Calculated properties

| formula | symmetry | system | method | remark | result | measured |
|---|---|---|---|---|---|---|
| AgCa2GaTe4 | I-42m | - | HSE | - | calculated smallest direct gap 2.201 eV; hole mass (harmonic mean over directions) 2.239 m_e | - |
| β-tellurium trioxide | - | - | HSE | - | calculated smallest direct gap 2.886 eV | - |
| MgN4Si2Zn | I-4 | - | HSE | - | calculated smallest direct gap 4.942 eV | - |
| BaCdHP | P63mc | on the lattice of BaCaPH | rev-vdW-DF2 | - | calculated smallest direct gap 0.524 eV | - |
| hexagonal delafossite CuO2Y | - | +1.6% biaxial strain in the (10-10) plane, other dimensions held | GGA-PBEsol | - | calculated smallest direct gap 2.567 eV | - |
| ordered Cd0.8Hg0.2Te | R3m | - | r²SCAN | - | calculated smallest direct gap 0.603 eV | Cd0.8Hg0.2Te (alloy, F-43m): band gap 1.05 eV (300 K, optical transmission) |
| CaGeHfO5 | C2/c | +3% biaxial strain in the (001) plane | AM05 | - | calculated smallest direct gap 3.693 eV | - |
| lithium orthotellurate (Li6TeO6) | R-3 | - | HISS+SOC | - | calculated smallest direct gap 6.492 eV | - |
| Sc2InAl2N5 | C2/m | - | HSE | - | calculated smallest direct gap 3.239 eV; hole mass (harmonic mean over directions) 0.582 m_e | - |
| BaCaLi2Sb2 | P-3m1 | on the lattice of Li2BaCaAs2 | GGA-PBEsol | doubtful: the gap is so narrow that the bands may be crossed or inverted | calculated smallest direct gap 0.326 eV | - |
| Sn3S2Se4 | P3m1 | - | rVV10 | - | calculated smallest direct gap 0.556 eV | - |
| AcKTe2 | P63/mmc | - | DD-PBE0 | - | calculated smallest direct gap 3.238 eV | - |
| PRhSe | P213 | - | GGA-PBEsol | - | calculated smallest direct gap 1.457 eV | - |
| BiIr2SbTi2 | P-4m2 | on the lattice of Hf2Ir2BiSb | SCAN+rVV10 | - | calculated smallest direct gap 1.054 eV | - |
| CdZnSi2As4 | I-4 | +2% biaxial strain in the (100) plane, other dimensions held | HSE | - | calculated smallest direct gap 1.389 eV; energy relative to the unstrained cell 8.808 meV/atom; mean in-plane stress, positive in tension 2.957 GPa | - |
| O8PSr3V | R3m | at 5 GPa | HSE | - | calculated smallest direct gap 5.808 eV | - |